A neutral O monovacancy (V_O) in LiBe2BO4 [Pc, No. 7] (O-rich) was studied in r2SCAN, where its defect formation energy equals 7.40 eV. SrLa2Y5NiBi6S2 [R3m, No. 160] was studied in r2SCAN+rVV10, where its energy relative to the most stable decomposition products equals 43 meV/atom and its DOS(EF) equals 0.19 per eV per atom. Within r2SCAN, the (311) surface of Mg6GeO8 [Fm-3m] (remark: may be polar) is found to have an E_surf of 2.16 J/m2. Within HSE06+D3, Li2CdGeS4 [Pmn21, No. 31] is found to have a volume of 20.2 Å³ per atom. In experiments on Li2CdGeS4 (Pmn21), the volume is 21.10 Å³/atom (296 K, diffraction). KLaCuH5 [Ama2, No. 40] was studied in r2SCAN, where its magnetization M equals 0.00 μB/atom. Within G0W0@r2SCAN, zinc metasilicate ilmenite is found to have a calculated minimum direct gap minus fundamental gap from G0W0, excluding exciton binding of 0.21 eV. LiHgZn3InS6 [Pm, No. 6] (start: r²SCAN, carriers: electrons) was studied in G0W0@r2SCAN, with spin-orbit coupling where it matters, averaged at 300 K, over all directions, where its average electron effective mass (G0W0) equals 0.20 m_0. Within r2SCAN, Mo3SiB2 [I-4m2] (no spin) is found to have a volume of 11.5 Å³ per atom. Within PBEsol, tetragonal Nb5Ge3 is found to have a magnetization M of 0.00 μB/atom. Within r2SCAN, cobalt disilicide (CoSi2) [P4/mmm, No. 123] is found to have a volume of 12.5 Å³ per atom. When CoSi2 (Fm-3m) is measured, the volume is 12.87 Å³/atom (diffraction). Within r2SCAN, the Ti2Be3Ga (10-10) surface [P63/mmc, No. 194] is found to have an E_surf of 2.30 J/m2. iron diarsenide (FeAs2) [Pnnm, No. 58] was studied in r2SCAN+rVV10, where its density equals 7.57 g/cm^3, its cohesive energy (E_coh) equals 3.86 eV/atom and its DOS(EF) equals 0.057 per eV per atom. Experiment gives it a density of 7.4 g/cm³ (loellingite).